Calculated properties

PET-OMat-S (machine-learned potential) run on C₂CaCoFe (I4̄m2) finished: lowest ω_opt(Γ) (< 0 if imaginary) = 116.4 cm^-1
hybrid DFT (HSE06) run on AgCdNaSSe (P3m1), -1.5% uniaxial strain parallel to [11̄00] finished: calculated direct band gap = 0.702 eV
SevenNet-l3i5 (machine-learned potential) run on BiCa₃O₆ (R3̄) finished: elastic stiffness c44 = 33.81 GPa, Hill-averaged Poisson ratio = 0.310, longitudinal wave speed cL in a polycrystal = 5.296 km s⁻¹, polycrystalline transverse sound velocity = 2.778 km s⁻¹, Debye temperature from elastic constants = 372.7 K
DFT (PBEsol) run on MgSc2SnO6 (P-6m2) finished: calculated energy band gap = 1.3 eV
DFT (PBEsol) run on BeCu2PbTe4 (Ama2) finished: atomic volume = 27 Å³ per atom
rVV10 run on C₇H₃F₂N (P2₁/m), under an applied pressure of 3 GPa finished: atomic volume = 10 Å³ per atom [expt.: C7H3F2N (P21/m) at ambient pressure: volume 11.80 Å³/atom (172 K, diffraction)]
EAM (force field) run on WMg6 (Fm-3m) finished: VRH shear modulus G = 26.36 GPa, polycrystalline Young's modulus (Hill) = 68.33 GPa, elastic stiffness c11 = 75.89 GPa, elastic stiffness c12 = 45.77 GPa, elastic stiffness c44 = 38.34 GPa, Hill-averaged Poisson ratio = 0.296
DFT (r2SCAN) run on AuGe₂Pd₈ (C2/m) finished: unit-cell edge length a = 14.17 Å, lattice constant b = 3.999 Å, length of lattice vector c = 6.441 Å, D_calc = 11.75 g/cm³, mean NN distance = 2.502 Å, lattice parameter β (conventional cell) = 112.4 degrees
DFT (r2SCAN) run on AgAuMo₁₆ (C2/m), +1.6% uniaxial strain parallel to [100] finished: N(E) within ~0.4 eV of EF = 0.816 states/eV per atom, E_strained − E_unstrained = 1.736 meV atom⁻¹, σ (uniaxial, tension positive) = 2.143 GPa
mBJ run on CoPS (Pca21) finished: calculated direct band gap = 2.039 eV
DFT (LDA) run on Ag4SiGeS6 (Cm), at 8 GPa finished: directionally averaged hole effective mass (harmonic mean) = 0.790 mₑ
HLE17 run on PbCd3SeTe3 (Pmm2) finished: electron band mass = 0.50 mₑ
DFT (r2SCAN) run on AlBGa₄P₆ (P3m1) finished: elastic stiffness c13 = 44.39 GPa, elastic stiffness c33 = 212.7 GPa, elastic stiffness c44 = 55.08 GPa, Hill-averaged Poisson ratio = 0.237, HV (empirical estimate) = 9.083 GPa, longitudinal wave speed cL in a polycrystal = 6.884 km s⁻¹
r2SCAN+rVV10 run on α-Cl₄Mo, with the lattice vectors of NbCl₄ (remark: doubtful: the cells may be in different spin or electronic states, so their differences needn't come from the stated change) finished: mean NN distance = 2.354 Å, mean Mo-site bond distance (CN = 6) = 2.394 Å
r2SCAN+D3(BJ)-ATM run on C₈H₇BrSe₂ (P1̄) (remark: doubtful) finished: static dielectric constant ε0 = 4
DFT (r2SCAN) run on FeO₆Sc₂V (R3) finished: calculated energy band gap = 0.0 eV
DFT (PBEsol) run on Nb2VPt (P42/mmc), spins ferromagnetic finished: magnetic moment = 0.1 μ_B/atom
DSH run on CuBGeS4 (I-4) finished: calculated energy band gap = 3.1 eV
DFT (PBEsol) run on ScHfSn (P4/nmm) finished: N(E) within ~0.2 eV of EF = 0.666 states/eV per atom
DFT (PBEsol) run on AgCl₆CoRb₂ (P3̄m1) (remark: doubtful) finished: one-third of the trace of the high-frequency dielectric tensor = 3.489, direction-averaged n(0) = 1.868
DFT (r2SCAN) run on Cu₆NiZn (P4/mmm), biaxially strained by +1.5% in the (001) plane finished: strain component in the direction normal to (001) = -2.192 %
N12-SX run on BaO₅TiZr (C2/c), with the lattice vectors of BaZrGeO₅ finished: onset energy of strong light absorption (abs. coeff. 10/μm) = 5.923 eV, 589 nm reflectivity = 10.71 %, n at 589 nm = 1.973, imaginary part of the refractive index at 589 nm = 0.000, n at 193 nm = 2.816, imaginary part of the refractive index at 193 nm = 0.649
SG4 run on Ag₈Pd (P3̄m1) finished: ΔEf = 0.0 eV/atom
optB86b-vdW run on Cd₂PbSSe₂ (Cm) finished: calculated energy band gap = 1.6 eV